When the strontium aluminum oxide SrAl2O4 [#62] is calculated with r²SCAN, the ΔHf is -3.16 eV/atom. In the lab, SrAl2O4 (P21) shows a formation enthalpy of -2340.5 kJ/mol (298 K).

When the francium gallium fluoride FrGaF4 [#88] is calculated with r²SCAN, the magnetic moment is 0.00 μB/atom.

We ran r²SCAN on potarite (PdHg) and found that its ΔHf is -0.23 eV/atom. In experiments on it, the formation enthalpy is -11.3 kcal/mol.

We ran PBEsol against the same mixture on the tungsten cobalt phosphide WCoP [#62] (compare: mixture) and found that its PBEsol energy relative to the mixture of competing phases is -59 meV atom⁻¹.

We ran r²SCAN on YbNiGa intermetallic [#62] and found that its theoretical density is 9.61 g/cm3, its signed distance to the hull of all other phases (positive above) is -12 meV atom⁻¹, its crystal binding energy relative to isolated atoms is 3.73 eV/atom and its N(EF) is 1.08 per eV per atom.

When La on 3-plane Si on GaP(110) is calculated with PBE, the electron barrier height is 1.43 eV, the log10 of the midgap density of states is 13.44 per eV and cm², the work of separation per unit area is 2.53 J/m2 and the slope parameter S is 0.096.

When the barium zinc chloride Ba2ZnCl6 [#14] is calculated with a hybrid's calculation of manganese's light (HSE06 ΔSCF on r²SCAN+U's structure, scaled to measurement), the emission energy Eem of Mn²⁺ is 1.71 eV.

When KCu4S3 [P4/mmm] is calculated with GGA-PBE, the theoretical density is 4.53 g/cm3, the signed distance to the hull of all other phases (positive above) is 34 meV atom⁻¹, the crystal binding energy relative to isolated atoms is 3.43 eV/atom and the N(EF) is 0.46 per eV per atom. Experimentally, it has a density of 4.565 g/cm³ (tetragonal, X-ray density).

When the potassium copper sulfide K2Cu9S6 [#38] is calculated with r²SCAN, the theoretical density is 4.71 g/cm3, the signed distance to the hull of all other phases (positive above) is 48 meV atom⁻¹, the crystal binding energy relative to isolated atoms is 3.66 eV/atom and the N(EF) is 0.24 per eV per atom.

When CoRhO2(OH)2 [#8] is calculated with r²SCAN+rVV10, the ΔHf is -1.09 eV/atom.

When the ruthenium silicide RuSi53 [#216] is calculated with r²SCAN, the atomic volume is 20.1 Å3/atom.

When BaAg intermetallic [#62] is calculated with GGA-PBEsol, the atomic volume is 34.0 Å3/atom. In the lab, it shows a volume of 35.86 Å³/atom (diffraction).